PBEsol predicts that Mg4Se3Te (Cm) (+1.5% biaxial strain in the (001) plane) has an a-axis lattice constant of 15.97 Å, a b lattice parameter of 4.373 Å, a c-axis lattice parameter of 7.372 Å, a density of 3.403 g/cm^3, a mean nearest-neighbor separation of 2.607 Å and a shortest Mg nearest-neighbour distance of 2.576 Å. PBE+D3(BJ) predicts that HfSSe (P3m1) (+0.75% uniaxial strain along [1-100]) has an a-axis lattice constant of 3.675 Å, a c-axis lattice parameter of 5.918 Å, a density of 6.976 g/cm^3, a mean nearest-neighbor separation of 2.579 Å, a shortest S nearest-neighbour distance of 2.535 Å and a longest S–neighbour distance in the first coordination sphere of 2.540 Å. r2SCAN gives K₂MoO₆Zr (P4/mmm) (at 4 GPa) an a-axis lattice constant of 4.011 Å, a c-axis lattice parameter of 8.068 Å, a density of 4.622 g/cm^3, a mean nearest-neighbor separation of 2.122 Å, a shortest O nearest-neighbour distance of 1.844 Å and a longest O–neighbour distance in the first coordination sphere of 2.006 Å. PBE gives Co₄Sb₆Sm (I4̄2m) an a-axis lattice constant of 6.954 Å and a c-axis lattice parameter of 9.264 Å. PBEsol predicts that w-boron nitride (P6₃mc) (-3% biaxial strain in the (0001) plane) has an a-axis lattice constant of 2.466 Å, a c-axis lattice parameter of 4.219 Å, a density of 3.710 g/cm^3, a mean nearest-neighbor separation of 1.521 Å, a shortest N nearest-neighbour distance of 1.521 Å and a longest N–neighbour distance in the first coordination sphere of 1.573 Å. Experimentally, unstrained BN (w-BN, wurtzite-like, P63mc) has a density of 3.49 g/cm³. Experimentally, unstrained BN (wurtzite (B4), P63mc) has a = 2.55, c = 4.215 Å (X-ray powder diffraction). PBE gives Ge₂HfSi₆Ti₃ (P2) (+1.5% biaxial strain in the (001) plane) an a-axis lattice constant of 5.005 Å, a b lattice parameter of 8.595 Å, a c-axis lattice parameter of 5.025 Å, a density of 5.633 g/cm^3, a mean nearest-neighbor separation of 2.601 Å and a shortest Si nearest-neighbour distance of 2.577 Å. r2SCAN predicts that HfTiNbN3 (P-3m1) (+1.5% uniaxial strain along [0001]) has an a-axis lattice constant of 3.096 Å, a c-axis lattice parameter of 15.42 Å, a density of 9.372 g/cm^3, a mean nearest-neighbor separation of 2.182 Å, a shortest N nearest-neighbour distance of 2.115 Å and a longest N–neighbour distance in the first coordination sphere of 2.239 Å. rev-vdW-DF2 predicts that AgBiNCl (R3m) (at 1.5 GPa) has an a-axis lattice constant of 3.610 Å, a c-axis lattice parameter of 20.34 Å, a density of 7.952 g/cm^3, a mean nearest-neighbor separation of 2.503 Å, a shortest Cl nearest-neighbour distance of 2.694 Å and a longest Cl–neighbour distance in the first coordination sphere of 2.694 Å. PBEsol gives GeMg₂O₆Sn (R3) (+0.8% uniaxial strain along [1-100]) an a-axis lattice constant of 5.158 Å, a c-axis lattice parameter of 13.83 Å, a density of 5.281 g/cm^3, a mean nearest-neighbor separation of 1.958 Å, a shortest Ge nearest-neighbour distance of 1.878 Å and a longest Ge–neighbour distance in the first coordination sphere of 1.987 Å. PBE predicts that Na3GdBr6 (R3) (+1.5% uniaxial strain along [0001]) has an a-axis lattice constant of 7.427 Å, a c-axis lattice parameter of 20.50 Å, a density of 3.590 g/cm^3, a mean nearest-neighbor separation of 2.889 Å, a shortest Br nearest-neighbour distance of 2.843 Å and a longest Br–neighbour distance in the first coordination sphere of 3.123 Å. PBEsol gives caesium silver indium chloride double perovskite (Fm3̄m) an a-axis lattice constant of 10.37 Å, a density of 4.172 g/cm^3 and a mean nearest-neighbor separation of 2.770 Å. When Cs2AgInCl6 (Fm-3m) is measured, a = 10.481 Å (cubic double perovskite (elpasolite), powder XRD). PBE gives Si₄Ti₃Zr (Pm) an a-axis lattice constant of 5.100 Å, a b lattice parameter of 3.689 Å, a c-axis lattice parameter of 6.673 Å, a density of 4.592 g/cm^3, a mean nearest-neighbor separation of 2.520 Å and a lattice angle β of the conventional cell of 90.60 deg. PBE gives Fe₂Ni₃Pt₃ (C2/m) (+1% biaxial strain in the (001) plane) an a-axis lattice constant of 17.57 Å, a b lattice parameter of 2.723 Å, a c-axis lattice parameter of 4.466 Å, a density of 13.62 g/cm^3, a mean nearest-neighbor separation of 2.577 Å and a shortest Pt nearest-neighbour distance of 2.599 Å. PBE gives ZnPdO2 (Pmna) (+2% biaxial strain in the (010) plane) an a-axis lattice constant of 5.482 Å, a b lattice parameter of 4.156 Å, a c-axis lattice parameter of 4.449 Å, a density of 6.679 g/cm^3, a mean nearest-neighbor separation of 2.045 Å and a shortest Zn nearest-neighbour distance of 2.054 Å. r²SCAN+D3(BJ) gives Mo₂S₃Se (P2₁/m) (-2.4% biaxial strain in the (001) plane) an a-axis lattice constant of 5.408 Å, a b lattice parameter of 3.124 Å, a c-axis lattice parameter of 12.68 Å, a density of 5.690 g/cm^3, a mean nearest-neighbor separation of 2.404 Å and a shortest Se nearest-neighbour distance of 2.506 Å. PBE predicts that Cu₃Ni (Pmmm) (-1.2% biaxial strain in the (001) plane) has an a-axis lattice constant of 2.519 Å, a b lattice parameter of 3.534 Å, a c-axis lattice parameter of 5.170 Å, a density of 8.995 g/cm^3, a mean nearest-neighbor separation of 2.516 Å and a shortest Cu nearest-neighbour distance of 2.515 Å. PBEsol gives C₃Ge₅ (Cm) (-1.5% biaxial strain in the (001) plane) an a-axis lattice constant of 10.75 Å, a b lattice parameter of 3.313 Å, a c-axis lattice parameter of 6.431 Å, a density of 5.830 g/cm^3, a mean nearest-neighbor separation of 1.892 Å and a shortest Ge nearest-neighbour distance of 1.975 Å. PBEsol predicts that Ge₃Si₂Sn (I4̄m2) (+1% biaxial strain in the (001) plane) has an a-axis lattice constant of 4.085 Å, a c-axis lattice parameter of 17.06 Å, a density of 4.583 g/cm^3, a mean nearest-neighbor separation of 2.461 Å, a shortest Ge nearest-neighbour distance of 2.432 Å and a longest Ge–neighbour distance in the first coordination sphere of 2.599 Å. PBE gives B19 TiAu (Pmma) an a-axis lattice constant of 4.630 Å, a b lattice parameter of 2.988 Å, a c-axis lattice parameter of 4.943 Å, a density of 11.89 g/cm^3 and a mean nearest-neighbor separation of 2.834 Å. In the lab, it shows a = 4.632, b = 2.949, c = 4.886 Å (polycrystal, 300 K, X-ray diffraction, on the paper's own axes). LDA predicts that Co₂CuGaO₄ (C2/m) (+0.8% biaxial strain in the (100) plane) has an a-axis lattice constant of 11.66 Å, a b lattice parameter of 2.795 Å, a c-axis lattice parameter of 4.859 Å, a density of 6.666 g/cm^3, a mean nearest-neighbor separation of 1.886 Å and a shortest Co nearest-neighbour distance of 1.861 Å. PBEsol predicts that GeO₈Si₃ (C2/m) (-1% uniaxial strain along [001]) has an a-axis lattice constant of 8.558 Å, a b lattice parameter of 5.500 Å, a c-axis lattice parameter of 4.227 Å, a density of 4.756 g/cm^3, a mean nearest-neighbor separation of 1.786 Å and a shortest Ge nearest-neighbour distance of 1.868 Å. r2SCAN gives a sheet of C an a-axis lattice constant of 2.456 Å, a mean nearest-neighbor separation of 1.418 Å, a z_max − z_min of the atomic positions of 0.000 Å, a shortest C nearest-neighbour distance of 1.418 Å and a longest C–neighbour distance in the first coordination sphere of 1.418 Å. PBE predicts that zircon-type bismuth vanadium tetraoxide (-2.4% biaxial strain in the (001) plane) has an a-axis lattice constant of 7.216 Å, a c-axis lattice parameter of 6.586 Å, a density of 6.273 g/cm^3, a mean nearest-neighbor separation of 1.828 Å, a shortest Bi nearest-neighbour distance of 2.350 Å and a longest Bi–neighbour distance in the first coordination sphere of 2.553 Å. In experiments on unstrained BiVO4 (I41/amd), a = 7.305, c = 6.463 Å (300 K, synchrotron powder XRD). In experiments on unstrained BiVO4 (dreyerite, I41/amd), the density is 6.25 g/cm³ (X-ray). PBEsol gives CuAu-I AlAs₂In (-0.8% uniaxial strain along [110]) an a-axis lattice constant of 4.147 Å, a c-axis lattice parameter of 5.892 Å, a density of 4.780 g/cm^3, a mean nearest-neighbor separation of 2.510 Å, a shortest In nearest-neighbour distance of 2.616 Å and a longest In–neighbour distance in the first coordination sphere of 2.616 Å. PBE gives C₂CdPt (P4/nmm) an a-axis lattice constant of 4.030 Å, a c-axis lattice parameter of 6.824 Å, a density of 9.933 g/cm^3 and a mean nearest-neighbor separation of 1.775 Å. PBE predicts that InLiSeTe (I2₁2₁2₁) has an a-axis lattice constant of 6.187 Å, a b lattice parameter of 6.378 Å, a c-axis lattice parameter of 12.30 Å, a density of 4.492 g/cm^3, a mean nearest-neighbor separation of 2.653 Å and a shortest Li nearest-neighbour distance of 2.592 Å. r2SCAN gives CoGePt₃Si₃ (Pm) an a-axis lattice constant of 5.462 Å, a b lattice parameter of 3.542 Å, a c-axis lattice parameter of 5.986 Å, a density of 11.49 g/cm^3, a mean nearest-neighbor separation of 2.363 Å and a lattice angle β of the conventional cell of 90.41 deg. PBEsol predicts that MgO₃Zn₂ (P3m1) has an a-axis lattice constant of 3.229 Å, a c-axis lattice parameter of 7.862 Å, a density of 4.749 g/cm^3 and a mean nearest-neighbor separation of 1.969 Å. PBE predicts that Ba₂CuO₂Te (P4/mmm) (+1% uniaxial strain along [001]) has an a-axis lattice constant of 4.143 Å, a c-axis lattice parameter of 8.071 Å, a density of 5.968 g/cm^3, a mean nearest-neighbor separation of 2.566 Å, a shortest Ba nearest-neighbour distance of 2.755 Å and a longest Ba–neighbour distance in the first coordination sphere of 2.755 Å. PBE+D3(BJ) predicts that S₂SbSe₂Ta (P6̄m2) (+0.5% uniaxial strain along [11-20]) has an a-axis lattice constant of 3.488 Å, a c-axis lattice parameter of 12.41 Å, a density of 6.644 g/cm^3, a mean nearest-neighbor separation of 2.629 Å, a shortest S nearest-neighbour distance of 2.649 Å and a longest S–neighbour distance in the first coordination sphere of 2.654 Å. r2SCAN gives Ba₄KOSb₃ (I4/mcm) an a-axis lattice constant of 8.905 Å, a c-axis lattice parameter of 16.68 Å, a density of 4.869 g/cm^3, a mean nearest-neighbor separation of 2.869 Å, a shortest K nearest-neighbour distance of 3.577 Å and a longest K–neighbour distance in the first coordination sphere of 3.577 Å. Experiment gives it a = 8.824, c = 16.594 Å. PBE+U gives CdFe₄NiO₈ (R3m) an a-axis lattice constant of 6.121 Å and a c-axis lattice parameter of 14.95 Å.